S2Ti, two-dimensional crystal, on the lattice of HfS2 by r²SCAN => ionization potential 6.64 eV
AlB2N2Sb in Imm2 by GGA-PBEsol => volume per atom 15.4 Å³ per atom
MnSiSr in P4/nmm by GGA-PBEsol => total magnetic moment per atom 0.68 μB/atom
AgCo in P3m1 by optB88-vdW => density of states within about 0.2 eV of the Fermi energy 0.598 states/eV per atom, mean carrier speed at the Fermi energy 4.613 10⁵ m/s, spin polarization around the Fermi energy -49.90 %, largest atomic spin magnetic moment 1.650 μ_B
Te3Ti in P4/mmm by GGA-PBEsol (remark: without LO-TO splitting) => highest Γ-point phonon frequency 176 cm-1
AgMn2 in I4/mmm by r2SCAN+rVV10 (remark: not the ground state) => total magnetic moment per atom 2.55 μB/atom
GaO4Sb in Pnc2 by DFT-LDA (remark: doubtful: it includes the strain energy of another functional's geometry) => formation enthalpy -1.95 eV/atom
MnO3Ti in R3c, -1.6% biaxial strain in the (0001) plane by MACE-MPA-0 (machine-learned potential) => volume per atom 11.3 Å³ per atom [expt.: unstrained MnO3Ti (R-3): volume = 10.89 Å³/atom (diffraction)]
Sc2Cu6Ge in C2/m, -1.5% uniaxial strain along [100] by r²SCAN => volume per atom 14.3 Å³ per atom
Ni2Au2Sn3 in Amm2 by GGA-PBEsol => lowest optical-branch frequency at the BZ center (negative for an imaginary mode) 18.62 cm-1
CoAl2SO8 in Cmmm, -0.8% biaxial strain in the (001) plane by HSE => lattice parameter a 5.817 Å, length of lattice vector b 6.180 Å, lattice parameter c 5.500 Å, calculated density 4.585 g/cm3, average nearest-neighbor distance ⟨dNN⟩ 1.705 Å, minimum first-shell distance around Al 1.803 Å
Au2Ni5Rh4 in P-1 by DFT-LDA => total magnetic moment per atom 0.23 μB/atom
AgAsSr in P63/mmc by HSE => calculated Eg 0.33 eV
AsB2P in P-4m2 by DFT-LDA => volume per atom 12.3 Å³ per atom
Co3Pt5 in P4/mmm by PET-OMat-S (machine-learned potential) => GH 90.14 GPa, Young's modulus E in the Hill approximation 233.0 GPa, elastic stiffness constant C11 369.4 GPa, elastic stiffness constant C12 77.97 GPa, elastic stiffness constant C13 135.4 GPa, elastic stiffness constant C33 255.4 GPa
FeO6Pb2Ta in P4/mmm by SevenNet-l3i5 (machine-learned potential) (remark: not the ground state) => volume per atom 13.2 Å³ per atom
CdNi7 in Fm-3m, on the lattice of Ni7Zn by GGA-PBEsol => density of states within about 0.2 eV of the Fermi energy 1.258 states/eV per atom, spin polarization around the Fermi energy -65.59 %, GH 107.9 GPa, Young's modulus E in the Hill approximation 286.8 GPa, elastic stiffness constant C11 357.6 GPa, elastic stiffness constant C12 239.2 GPa
BrIKRb in P4/mmm, -1.6% biaxial strain in the (110) plane by r²SCAN => calculated smallest valence-to-conduction band gap at the same k-point 4.743 eV
CoFeNi3 in R3m by PET-OMat-S (machine-learned potential) => elastic stiffness constant C44 78.88 GPa, Hill-averaged Poisson ratio 0.280, longitudinal sound velocity vl (polycrystalline) 5.746 km/s, transverse wave speed cT in a polycrystalline solid 3.175 km/s, θD from elastic constants 474.3 K
IrMo3PtTiW2 in Pm by PET-OMat-S (machine-learned potential) => GH 86.03 GPa, Young's modulus E in the Hill approximation 231.6 GPa, Hill-averaged Poisson ratio 0.346, longitudinal sound velocity vl (polycrystalline) 5.028 km/s, transverse wave speed cT in a polycrystalline solid 2.441 km/s, θD from elastic constants 326.3 K
W5Co in Cmmm by HSE => density of states within about 0.2 eV of the Fermi energy 0.379 states/eV per atom, spin polarization around the Fermi energy 18.91 %, largest atomic spin magnetic moment 2.075 μ_B
ordered In0.75Ga0.25Se in P3m1 by r2SCAN+D3(BJ) => formation enthalpy -0.65 eV/atom
Cd3GeO in Pm-3m by GGA-PBEsol => lowest optical-branch frequency at the BZ center (negative for an imaginary mode) -81.19 cm-1
Cr5W2 in I4/mmm by GGA-PBEsol => formation enthalpy 0.10 eV/atom
AlMn3Ta2 in Cmmm, -1.2% biaxial strain in the (001) plane by GGA-PBEsol => density of states within about 0.2 eV of the Fermi energy 0.746 states/eV per atom, spin polarization around the Fermi energy -70.31 %, largest atomic spin magnetic moment 0.756 μ_B, elastic strain energy 5.144 meV/atom, half-trace of the in-plane stress tensor (compression negative) -5.050 GPa
W3TaSe8 in P-6m2 by rev-vdW-DF2 => formation enthalpy -0.61 eV/atom
NiReSn in P-43m by r²SCAN => total magnetic moment per atom 0.31 μB/atom
MoS6V2 in P-1 by r2SCAN+rVV10 => density of states within about 0.4 eV of the Fermi energy 0.384 states/eV per atom, spin polarization around the Fermi energy 43.97 %, largest atomic spin magnetic moment 1.111 μ_B
GeS2Sn4Te3 in I4/mmm by r2SCAN+SOC (remark: doubtful: it includes the strain energy of another functional's geometry) => formation enthalpy -0.18 eV/atom
AgCo3Ru3 in R3m by GGA-PBEsol => formation enthalpy 0.29 eV/atom
Ag2SiTe3 in Imm2, -0.75% uniaxial strain along [100] by GGA-PBEsol => volume per atom 29.4 Å³ per atom
C7H8S in P21 by HSE06+D3(BJ) => calculated Eg 4.75 eV